Simulation summary

- PtNaGe [Pnma]: r2SCAN, from the optical spectrum plasma frequency of the Drude term 4.52 eV
- Cu6KSe5 [P-4m2]: DFT (r2SCAN) heat of formation -0.4 eV per atom
- SrMg2Pd [Cmcm]: DFT (r2SCAN) net spin moment 0.0 Bohr magnetons per atom
- LaB2C4 [Pm]: DFT (r2SCAN) volumetric mass density 4.33 g/cm3, E_hull (compound itself excluded from the hull) 65 meV per atom, cohesive energy per atom 6.98 eV per atom, total density of states (TDOS) at EF 0.12 per eV per atom
- GaHf2Sb3 [P-4m2]: r2SCAN+rVV10 calculated band gap Eg 0.0 eV
- antimony sulfide (Sb2S3) [Pnma]: r2SCAN, of the electrons alone, at long wavelengths n_max − n_min 0.834, RI 3.329; vs measured: Sb2S3 (amorphous): refractive index = 2.943 (at 800 nm, ellipsometry); Sb2S3 (stibnite, Pnma): size of the birefringence = 0.61 (single crystal, at 610 nm, difference of two measured principal indices)
- BaCd2 [Imma]: rev-vdW-DF2 net spin moment 0.0 Bohr magnetons per atom
- NaRaI3 [Pnma]: DFT (r2SCAN) heat of formation -1.8 eV per atom
- Mg2P2Se6 [P2]: r2SCAN+rVV10 calculated smallest valence-to-conduction band separation at the same k-point 1.99 eV
- potassium arsenide (K3As) [P6_3/mmc]: vdW-DF-cx average volume per atom 37 Å³ per atom; vs measured: volume = 36.99 Å³/atom (diffraction)
- AlRhTh [P-62m]: DFT (r2SCAN) average volume per atom 21 Å³ per atom
- SrAl(HF2)F4 [C2]: hybrid DFT (HSE06) calculated smallest valence-to-conduction band separation at the same k-point 9.26 eV